With DFT-PBE, we obtain for ScSeBr [#59] a density of 3.57 g/cm³, an energy above competing phases of -3 meV/atom and a cohesive energy of 4.44 eV/atom.
With DFT-PBE, we obtain for CuAuF₅ [#15] a density of 5.48 g/cm³ and a cohesive energy of 3.02 eV/atom.
Calculations on TlBa2PrCu2O7 [P4/mmm] with DFT-r2SCAN yield a density of 7.43 g/cm³ and an energy above competing phases of -6 meV/atom.
Calculations on Sc₃CNCl₂ [#160] with r²SCAN+rVV10 yield a computed least direct gap of 0.97 eV.
Calculations on NaLaOS [#129] with r²SCANh yield a computed band gap of 4.31 eV.
Calculations on cubic perovskite SrIrO₃ with DFT-r2SCAN yield a volume of 12.4 Å³/atom.
With r²SCAN+U+rVV10, we obtain for MnReI₆ [#189] a density of 5.81 g/cm³ and an energy above competing phases of 54 meV/atom.
Calculations on Li₈Ta₈OS₁₅ [#156] with DFT-r2SCAN yield a net moment of 0.00 μB/atom.
Calculations on VB₃C [#31] (non-spin-polarized) with DFT-r2SCAN yield a shear modulus of 234 GPa and a Young's modulus of 556 GPa.
With DFT-PBE, we obtain for AlCrSbO₆ [#163] a net moment of 0.22 μB/atom.
Calculations on InAlSnCl6 [P1] with DFT-r2SCAN yield a net moment of 0.00 μB/atom.
Calculations on Cs₂Hg₃Te₄ [#60] with r²SCAN+rVV10 yield an energy given off on taking up O2 of 3.55 eV per molecule and a mass that the first step takes up as O2 of 3.5 %.
Calculations on NaTiCl₄ [#14] with r²SCAN+U (remark: the magnetic order is undecided) yield a largest atomic moment of 0.83 μB, a magnetisation of 0.08 T and a lead of parallel spins over the best other order of 0.0 meV per magnetic atom.
With DFT-r2SCAN, we obtain for sodium cyanate (NaOCN) [#160] a volume of 13.8 Å³/atom. In experiments on it, the volume is 13.93 Å³/atom (diffraction).
With DFT-r2SCAN, we obtain for LiCaVO₄ [#24] a volume of 12.1 Å³/atom.
Calculations on GdYH₄ [#123] with DFT-r2SCAN yield a shear modulus of 55 GPa and a Young's modulus of 134 GPa.
With r²SCAN with spin-orbit coupling, we obtain for ZnSiSb₂ [#122] a band gap with spin-orbit coupling in r2SCAN of 0.66 eV.
With DFT-r2SCAN, we obtain for BaCaCuHgO₄ [#99] an energy of formation of -1.82 eV/atom.
Calculations on Lu2MgO4 [Fd-3m] with DFT-r2SCAN yield a density of 7.70 g/cm³ and a cohesive energy of 6.58 eV/atom.
Calculations on EuMg₂F₆ [#123] with DFT-r2SCAN yield a volume of 13.6 Å³/atom.
With DFT-HSE06, we obtain for RaMgAcTaO₆ [#11] a computed band gap of 5.61 eV.
With r²SCAN+U, we obtain for NaZnNiF₆ [#1] a net moment of 0.11 μB/atom.
Calculations on CoRh₂Ir₂ [#129] with DFT-r2SCAN yield a volume of 13.4 Å³/atom.
With DFT-HSE06, we obtain for lithium tetrathioantimonate (Li₃SbS₄) [#215] a net moment of 0.00 μB/atom.